DFT results

## triclinic C₃₀H₂₂Fe₂N₄O₄ (P1̄)
r²SCAN+rVV10 results
theoretical smallest direct gap: 3.14 eV

## tetragonal In₂GeTe₄ (I4̄)
HSE results
theoretical smallest direct gap: 1.68 eV
theoretical band-gap energy (incl. SOC): 1.01 eV
theoretical smallest same-k valence-to-conduction gap with SOC: 1.51 eV

## orthorhombic LiFeGeO₄ (Imma)
HSE results
theoretical smallest direct gap: 2.95 eV

## trigonal strontium boroarsenate (P3₁21)
GW (G0W0@r²SCAN) results
theoretical smallest direct gap: 7.03 eV
quasiparticle weight at the valence band maximum: 0.81
Z_CBM: 0.85
theoretical band-gap energy (incl. SOC): 7.03 eV
theoretical smallest same-k valence-to-conduction gap with SOC: 7.03 eV

## CuPtIrS4 (Imma)
HSE results
theoretical smallest direct gap: 0.92 eV
theoretical band-gap energy (incl. SOC): 0.93 eV
theoretical smallest same-k valence-to-conduction gap with SOC: 0.93 eV

## RbAg2F4 (C2/c)
r²SCAN results
theoretical smallest direct gap: 0.55 eV

## EuTc2O8 (P-3m1)
HSE results
theoretical smallest direct gap: 0.45 eV

## rhombohedral CsIn₂AcBr₆ (R3)
HSE results
theoretical smallest direct gap: 4.06 eV
theoretical band-gap energy (incl. SOC): 3.79 eV
theoretical smallest same-k valence-to-conduction gap with SOC: 3.96 eV

## zircon erbium vanadate
HSE results
remark: 4f levels left out
theoretical smallest direct gap: 4.48 eV

## monoclinic BaSr(CN₂)Cl₂ (Cm)
HSE results
theoretical smallest direct gap: 5.56 eV
theoretical band-gap energy (incl. SOC): 5.25 eV

## Sr2Ag(BO3)2 (C2/m)
HSE results
theoretical smallest direct gap: 2.09 eV

## C20H20Cl2CoN4O10 (P-1)
HSE results
theoretical smallest direct gap: 3.53 eV

## monoclinic C₆H₆Cl₂N₂OPd (P2₁/c)
r²SCAN+rVV10 results
theoretical smallest direct gap: 2.33 eV

## orthorhombic La₂TiN₃H (Immm)
r²SCAN results
theoretical smallest direct gap: 0.29 eV

## CsAgSe (Cmcm)
HSE results
theoretical smallest direct gap: 2.78 eV
theoretical band-gap energy (incl. SOC): 2.68 eV

## TlBa2NpO6 (C2/m)
HSE results
theoretical smallest direct gap: 2.19 eV
theoretical band-gap energy (incl. SOC): 1.95 eV
theoretical smallest same-k valence-to-conduction gap with SOC: 2.01 eV

## trigonal RbCaTmBr₆ (P3̄1c)
HSE results
remark: 4f levels left out
theoretical smallest direct gap: 6.06 eV

## cubic rubidium hexafluoroscandate (Fm3̄m)
HSE results
theoretical smallest direct gap: 8.30 eV
theoretical band-gap energy (incl. SOC): 8.29 eV

## triclinic GaPTeS₃ (P1)
HSE results
theoretical smallest direct gap: 2.54 eV
theoretical band-gap energy (incl. SOC): 2.18 eV
theoretical smallest same-k valence-to-conduction gap with SOC: 2.53 eV

## C12H24HgI2O6 (C2/m)
HSE results
theoretical smallest direct gap: 4.23 eV
theoretical band-gap energy (incl. SOC): 3.96 eV
theoretical smallest same-k valence-to-conduction gap with SOC: 4.02 eV

## cubic barium ferroniobate (Fm3̄m)
GW (G0W0@r²SCAN) results
theoretical smallest direct gap: 3.24 eV
theoretical band-gap energy (incl. SOC): 3.19 eV
quasiparticle weight at the valence band maximum: 0.75
Z_CBM: 0.67

## cubic KEuHgBi (F4̄3m)
HSE results
theoretical smallest direct gap: 1.10 eV

## monoclinic FrTlMnCl₄ (P2₁/m)
r²SCAN+U+rVV10 results
theoretical smallest direct gap: 4.14 eV
theoretical band-gap energy (incl. SOC): 3.61 eV

## M'-type yttrium orthotantalate
HSE results
theoretical smallest direct gap: 6.12 eV
theoretical band-gap energy (incl. SOC): 5.69 eV
theoretical smallest same-k valence-to-conduction gap with SOC: 6.11 eV
measured: optical gap = 5.1 eV (at an unstated temperature, from absorption and luminescence, on a powder); YTaO4 (C2/c): optical gap = 5.0 eV (single crystal, absorption edge from Tauc plots of polarized transmittance)